Calculated properties

[HSE06@PBE] rutile SnO2, (001) surface plane, film thickness 6.5 Å: theoretical band gap = 2.21 eV [experiment: bulk SnO2 (rutile, P42/mnm): band gap = 3.7 eV (0 K)]
[HSE03] tetragonal scheelite BiVO4, (001) surface plane, film thickness 11.6 Å: theoretical band gap = 3.11 eV
[PBE0@PBE] w-BN [P6_3mc]: theoretical band gap = 7.28 eV [experiment: BN (phase not stated): band gap = 6.4 eV (300 K, indirect)]
[rSCAN] Mo1 Se1 Te1 [P-3m1], sheet, 1-layer-thick film: theoretical band gap = 1.38 eV
[r²SCAN] vacancy-ordered double perovskite Cs2SnCl6: theoretical band gap = 3.19 eV [experiment: band gap = 3.9 eV (vacancy-ordered double perovskite)]
[r2SCAN+rVV10] PtPdCo2 intermetallic [Pmmm], (110) surface plane, film thickness 8.7 Å: theoretical band gap = 0.00 eV
[SCAN] 3R-MoSe2, sheet, 4L: theoretical band gap = 1.07 eV [experiment: MoSe2 (R3m): optical gap = 1.54 eV (nanostructure, 1 layer, photoluminescence)]
[r²SCAN] barium calcium titanium oxide (Ba3CaTi4O12) [Im-3m]: theoretical band gap = 2.20 eV